InZn in Pmmn, No. 59 by optB86b-vdW → mean atomic volume 21.3 Å³/atom
HfTaRh2 in P-1 by hybrid DFT (HSE06) → mean atomic volume 16.8 Å³/atom
MgSc3Cu2 in P4/mmm, No. 123 by DFT (PBEsol) → mean atomic volume 18.7 Å³/atom
Nb2NiPt3 in C2 by PET-OMat-S (machine-learned potential) → mean atomic volume 15.5 Å³/atom
Cd4Co in I4/m, +2.25% biaxial strain in the (001) plane by hybrid DFT (HSE06) → mean atomic volume 19.5 Å³/atom
BiSeI in P21/m by HSE06+D3(BJ) → mean atomic volume 33.3 Å³/atom [measured: BiSeI (Pnma): volume = 32.34 Å³/atom (293 K, diffraction)]
LaHBrI in P63mc, No. 186 by rVV10 → mean atomic volume 27.9 Å³/atom
AlBNAs in R3m, No. 160, (11-20)-plane biaxial strain: -2% by DFT (PBEsol) → mean atomic volume 12.0 Å³/atom